| compound | symmetry | system | functional | result | measured |
|---|---|---|---|---|---|
| 2H-WS2 | P63/mmc, No. 194 | at a (0001) biaxial strain of +2.4% | PBE+D3(BJ) | lattice parameter a 3.229 Å; lattice parameter c 12.04 Å | unstrained WS2 (hexagonal, P63/mmc): a = 3.155, c = 12.35 Å |
| Ga2NiPt | P4/mmm, No. 123 | - | PBEsol | lattice parameter a 3.016 Å; lattice parameter c 5.851 Å; crystallographic density D_x 12.27 g cm⁻³; average nearest-neighbour interatomic distance 2.553 Å; closest atom–atom distance 2.518 Å | - |
| In5As2Sb3 | R3m, No. 160 | Mg_In (site 2 of 5), 20% Mg doping | PBEsol | lattice parameter a 4.453 Å; lattice parameter c 55.20 Å; average nearest-neighbor distance at the 4-coordinate dopant site 2.686 Å; change in average atomic volume -1.471 % | - |
| Ni3Sb | Pmmn, No. 59 | - | PBEsol | lattice parameter a 4.223 Å; b lattice parameter 5.254 Å; lattice parameter c 4.476 Å; crystallographic density D_x 9.961 g cm⁻³; average nearest-neighbour interatomic distance 2.550 Å; closest atom–atom distance 2.543 Å | a = 4.301, b = 5.35, c = 4.526 Å (diffraction, on the paper's own axes) |
| WMo2 | Fmmm | - | PBEsol | lattice parameter a 3.135 Å; b lattice parameter 4.443 Å; lattice parameter c 13.29 Å; crystallographic density D_x 13.49 g cm⁻³; average nearest-neighbour interatomic distance 2.709 Å; closest atom–atom distance 2.704 Å | - |
| LiNbO3-type TaLiO3 | - | - | PBE | lattice parameter a 5.191 Å; lattice parameter c 13.91 Å; crystallographic density D_x 7.238 g cm⁻³; average nearest-neighbour interatomic distance 1.956 Å; average distance d_avg from Li to the 6 nearest atoms 2.187 Å | a = 5.154, c = 13.776 Å (ferroelectric rhombohedral R3c, 300 K, hexagonal setting, neutron powder diffraction), density = 7.45 g/cm³ (trigonal, single crystal, 298 K) |
| Ag2AuSn | P3m1 | Cd substituting for Ag (next to 9 Ag and 3 Sn), 12.5% Cd | PBEsol | lattice parameter a 3.062 Å; lattice parameter c 9.430 Å; average nearest-neighbor distance at the 12-coordinate dopant site 3.046 Å; change in average atomic volume 1.740 % | - |
| Ga2SeS | - | freestanding sheet | PBE | lattice parameter a 3.731 Å; b lattice parameter 6.445 Å; thickness between the outermost atoms 4.933 Å | - |
| wurtzite-stannite CdCu2GeS4 | - | - | PBE | lattice parameter a 7.774 Å; b lattice parameter 6.614 Å; lattice parameter c 6.352 Å | a = 7.692, b = 6.555, c = 6.299 Å (diffraction, on the paper's own axes) |
| AlBN2 | P3m1, No. 156 | at a (0001) biaxial strain of -1% | PBEsol | lattice parameter a 2.823 Å; lattice parameter c 4.682 Å | - |
| BiKF6 | Ia-3, No. 206 | Cs_K, site fraction 1/4 | PBE | lattice parameter a 10.86 Å; average nearest-neighbor distance at the 6-coordinate dopant site 2.986 Å; change in average atomic volume 5.512 % | - |
| CaZn2Sb2 | P-3m1 | Ag substituting for Ca, 1 in 6 | PBE | lattice parameter a 4.452 Å; lattice parameter c 7.505 Å; average nearest-neighbor distance at the 6-coordinate dopant site 3.096 Å; change in average atomic volume -1.576 % | - |
| Au5Sb | R32, No. 155 | - | PBEsol | lattice parameter a 5.195 Å; lattice parameter c 13.96 Å | - |
| white tin (Sn) | - | - | PBEsol | lattice parameter a 5.807 Å; lattice parameter c 3.192 Å; crystallographic density D_x 7.323 g cm⁻³; average nearest-neighbour interatomic distance 3.011 Å; average distance d_avg from Sn to the 6 nearest atoms 3.072 Å | a = 5.83, c = 3.18 Å (bct, 293 K), density = 7.28 g/cm³ (white tin, 293 K) |
| NbZr2CN2 | Imm2, No. 44 | Cl_N (site 2 of 2), site fraction 1/10 | r2SCAN | lattice parameter a 3.277 Å; b lattice parameter 4.618 Å; lattice parameter c 9.769 Å; average nearest-neighbor distance at the 6-coordinate dopant site 2.550 Å; change in average atomic volume 3.478 % | - |
| BaSrZr2O6 | Imm2 | - | PBEsol | lattice parameter a 5.860 Å; b lattice parameter 8.240 Å; lattice parameter c 5.874 Å | - |
| GaIn3Se2S2 | P3m1, No. 156 | Zn_Ga, -3% biaxial strain in the (0001) plane, 1/4 doping | PBE+D3(BJ) | lattice parameter a 3.770 Å; lattice parameter c 16.31 Å; average nearest-neighbor distance at the 4-coordinate dopant site 2.477 Å; change in average atomic volume -1.742 % | - |
| CdSbS2Cl | Pnma | - | PBE | lattice parameter a 9.682 Å; b lattice parameter 3.958 Å; lattice parameter c 12.82 Å; crystallographic density D_x 4.513 g cm⁻³; average nearest-neighbour interatomic distance 2.577 Å; average distance d_avg from Cd to the 6 nearest atoms 2.721 Å | a = 9.585, b = 3.991, c = 12.443 Å (293 K, diffraction, on the paper's own axes) |
| BiCl4 | Cmmm, No. 65 | - | PBE+D3(BJ) | lattice parameter a 7.674 Å; b lattice parameter 9.419 Å; lattice parameter c 3.992 Å; crystallographic density D_x 4.038 g cm⁻³; average nearest-neighbour interatomic distance 2.620 Å; average distance d_avg from Bi to the 6 nearest atoms 2.669 Å | - |
| graphite (C) | P63/mmc, No. 194 | - | rev-vdW-DF2 | lattice parameter a 2.466 Å; lattice parameter c 6.608 Å | a = 2.464, c = 6.711 Å (hexagonal graphite, neutron diffraction) |
| delta-MoN | P63mc | - | r2SCAN | lattice parameter a 5.749 Å; lattice parameter c 5.640 Å | a = 5.742, c = 5.619 Å (hexagonal delta, powder XRD) |
| MoWSe2Te2 | P3m1, No. 156 | - | rev-vdW-DF2 | lattice parameter a 3.418 Å; lattice parameter c 27.17 Å | - |
| W3Nb2C2N3 | P3m1, No. 156 | O_C (site 2 of 2), site fraction 1/8 | PBEsol | lattice parameter a 2.908 Å; lattice parameter c 14.27 Å; average nearest-neighbor distance at the 6-coordinate dopant site 2.239 Å; change in average atomic volume -0.079 % | - |
| rutile TiO2 | P42/mnm | F substituting for O, 1 in 16 | r2SCAN | lattice parameter a 4.618 Å; lattice parameter c 2.962 Å; average nearest-neighbor distance at the 3-coordinate dopant site 2.144 Å; change in average atomic volume 1.199 % | - |